DFT results

## intermetallic U₂W in #139
DFT (PBEsol) results
V/N: 18.5 Å^3/atom

## lanthanum gallium oxide LaGaO₃ in #221
BEEF-vdW results
V/N: 12.1 Å^3/atom
measured: LaGaO3 (Pnma): volume 11.78 Å³/atom (diffraction)

## ruthenium nitride Ru₂N in #141
r2SCAN+rVV10 results
V/N: 11.2 Å^3/atom

## Zr2Al3 in Fdd2, -3% biaxial strain in the (001) plane
PET-MAD-S 1.6 (machine-learned potential) results
V/N: 17.8 Å^3/atom

## C7H7ClN2O in P-1
vdW-DF3-opt2 results
V/N: 9.7 Å^3/atom

## B₅PAs₃Sb in #160, (0001) biaxial strain, ε = -0.5%
DFT (PBEsol) results
V/N: 13.9 Å^3/atom

## intermetallic Fe₄CuAl₅ in #123
MACE-MPA-0 (machine-learned potential) results
V/N: 11.9 Å^3/atom

## intermetallic Ce₄Pt₃Au in #25
PET-OMat-S (machine-learned potential) results
V/N: 24.2 Å^3/atom

## Al2SnN in P63/mmc
PET-MAD-S 1.6 (machine-learned potential) results
remark: doubtful: it relaxed to a cell whose proportions differ from the given one's by over 8%
V/N: 14.6 Å^3/atom

## potassium ytterbium bromide KYbBr₃ in #221, (111) biaxial strain, ε = -0.75%
ωB97X results
V/N: 36.1 Å^3/atom

## intermetallic RhZn₂Ga in #11, (001) biaxial strain, ε = -1%
DFT (PBEsol) results
V/N: 13.7 Å^3/atom

## C₂₆H₁₈N₄Ni in #36, under an applied pressure of 1 GPa
rVV10 results
V/N: 8.7 Å^3/atom
measured: C26H18N4Ni (Cmc21) at ambient pressure: volume 9.38 Å³/atom (150 K, diffraction)

## CrAl2 in Pnma, spins ferromagnetic
SOGGA results
V/N: 13.8 Å^3/atom

## NaAgTa2N4 in P1
DFT (PBEsol) results
V/N: 14.9 Å^3/atom

## RbAlSe2O8 in P-3m1, at 16 GPa
DFT (PBEsol) results
V/N: 12.3 Å^3/atom

## barium manganese oxide BaMn₄O₇ in #176
r2SCAN meta-GGA results
remark: not the ground state
V/N: 13.2 Å^3/atom

## C2H8ClN5O in P-1, -4.5% uniaxial strain along [001]
r2SCAN+D4 results
V/N: 9.5 Å^3/atom
measured: unstrained C2H8ClN5O (P-1): volume 9.67 Å³/atom (120 K, diffraction)

## strontium titanium oxide SrTiO₃ in #167
MS-B86bl results
V/N: 12.3 Å^3/atom
measured: SrTiO3 (Pm-3m): volume 11.91 Å³/atom (diffraction)

## ScAsTe in #129
r2SCAN+SOC results
V/N: 22.3 Å^3/atom

## intermetallic TaMo₆Cr in #12, C2/m-type ordering
r2SCAN meta-GGA results
V/N: 15.4 Å^3/atom

## beryllium zinc lead arsenide BeZnPb₂As₄ in #42
PET-MAD-S 1.6 (machine-learned potential) results
V/N: 25.2 Å^3/atom

## K2TaBr6 in Fm-3m, -1.5% biaxial strain in the (001) plane
DFT (PBEsol) results
V/N: 30.2 Å^3/atom

## lanthanum iron carbide LaFe₂C₂ in #139
HISS results
V/N: 12.1 Å^3/atom

## ε-Fe, +1% uniaxial deformation along [11̄00]
TM results
V/N: 9.9 Å^3/atom
measured: unstrained Fe (Im-3m): volume 11.73 Å³/atom (diffraction)